With r²SCAN, we obtain for Hf substituting for Y (site 1 of 2) in YPtAs (space group P63/mmc) (1 in 12) a cell parameter a of 4.256 Å, a cell parameter along the c axis of 15.28 Å, an average of the 12 shortest interatomic distances from the doping site of 3.070 Å and a change in cell volume per atom of -1.129 %.
With HISS, we obtain for the (010) Sr2IrGa2 surface (space group No. 12) (6.5 Å thick film) a mean density of states in a window of roughly ±0.2 eV centred on EF of 0.364 states/eV per atom.
Calculations on Bi3SbO2S4 (space group No. 8) with MACE-MPA-0 (machine-learned potential) (remark: doubtful: it relaxed to a cell whose proportions differ from the given one's by over 8%) yield a formation energy per atom of -0.69 eV atom⁻¹.
Calculations on a Zn dopant on a Li site in LiSbS2 (space group No. 148) (x_Zn = 16.7%) with HSE yield a theoretical widest gap in the density of states around EF of 1.329 eV and a theoretical HOMO-LUMO gap of 0.000 eV.
With SevenNet-l3i5 (machine-learned potential), we obtain for the (110) RhPd8 surface (space group No. 139) (5.8 Å thick film) a γ_surf of 1.08 J m⁻².
With HSE, we obtain for a neutral S-site vacancy (next to 1 In and 2 Sc) in a sheet of ScInS3 (20 atoms per supercell) a thickness d from the bottommost to the topmost atom of 7.240 Å, a mean outward displacement of first-shell atoms from the defect site of -0.061 Å and a maximum change in position of a host atom of 0.698 Å.
With SOGGA, we obtain for NpAl4 (space group No. 74) (remark: not the ground state) a mean density of states in a window of roughly ±0.2 eV centred on EF of 1.707 states/eV per atom, a spin polarization ratio near the Fermi energy of 77.19 % and a largest local spin magnetic moment μ_spin of 3.606 μ_B.
Calculations on CsAuO (space group No. 139) with GGA-PBEsol yield a volume of 26.1 Å³/atom. When it is measured, the volume is 26.54 Å³/atom (diffraction).
Calculations on the (010) Pd4Au3 surface (space group No. 71) (9.9 Å thick film) with HISS yield a theoretical energy gap of 0.00 eV.
Calculations on Be3ZnO4 (space group I-42m) with HSE yield a cell parameter a of 4.019 Å, a cell parameter along the c axis of 7.830 Å, a ρ_calc of 4.107 g/cc, a ⟨dNN⟩ of 1.692 Å and a shortest interatomic contact of 1.650 Å.
Calculations on La6PdPt3Ge4 (space group No. 5) with HSE yield a volume of 25.4 Å³/atom.
With MACE-MPA-0 (machine-learned potential), we obtain for a neutral Pd-site vacancy (site 3 of 3) in V3Pd5 (space group No. 65) (32-atom host supercell, V-rich regime) a defect formation enthalpy ΔHf of 1.84 eV.
With GGA-PBEsol, we obtain for the (100) NaMg2AlS4 surface (space group No. 121) (6.0 Å thick film) a γ_surf of 0.68 J m⁻².
Calculations on a Te dopant on a S site in Be2Zn3SSe4 (space group No. 119) (substitution level 1/5) with HSE yield a cell parameter a of 3.835 Å, a cell parameter along the c axis of 27.61 Å, an average of the 4 shortest interatomic distances from the doping site of 2.444 Å and a change in cell volume per atom of 1.701 %.
With PBEsol+DMFT, we obtain for orthorhombic perovskite CaVO3 a largest long-lived d-shell local moment in the paramagnetic state of 0.416 μ_B and a highest instantaneous on-site magnetic moment of the d electrons of 1.573 μ_B.
Calculations on a Ta dopant on a W site in HfWO5 (space group No. 9) (substitution level 1/4) with GGA-PBEsol yield an energy of substitution of -0.66 eV.
Calculations on a nanosheet of GaSe2 (space group No. 2) (thickness of 4 layers) with HISS yield an electron band mass of 0.29 m_e.
With r2SCAN+SOC, we obtain for the (001) surface of TiNb2 (space group I4/mmm) (9.6 Å film) a γ_surf of 2.48 J m⁻².
With GW (G0W0@r2SCAN), we obtain for a Hf dopant on a Ca site in cubic calcium difluoride (substitution level 1/8) a theoretical widest gap in the density of states around EF of 7.976 eV and a theoretical HOMO-LUMO gap of 1.847 eV. Experimentally, undoped CaF2 (Fm-3m) has a band gap of 12.0 eV (298 K).
Calculations on a neutral Ag-site vacancy (site 4 of 4) in Ag7Cu (space group No. 2) (24-atom host supercell, Cu-rich regime) with r2SCAN+SOC (remark: doubtful: it includes the strain energy of another functional's geometry) yield a defect formation enthalpy ΔHf of 0.91 eV.
With r²SCAN, we obtain for the (001) surface of VO (space group P4/nmm) (8.9 Å film) a theoretical energy gap of 0.00 eV.
Calculations on Al substituting for Ge in YPdZnGe2 (space group I-4m2) (1 in 10) with rev-vdW-DF2 (remark: doubtful: it includes the strain energy of another functional's geometry) yield an energy of substitution of -0.35 eV.
With r²SCAN, we obtain for a neutral Ga-on-P antisite (site 2 of 2) in InGa3P2Sb2 (space group R3m) (32-atom cell) a theoretical HOMO-LUMO gap of 0.000 eV.
Calculations on S substituting for C (site 5 of 8) in TaNbC2 (space group R3m) (4.17% S) with r²SCAN yield a cell parameter a of 3.183 Å, a cell parameter along the c axis of 62.44 Å, an average of the 6 shortest interatomic distances from the doping site of 2.511 Å and a change in cell volume per atom of 2.094 %.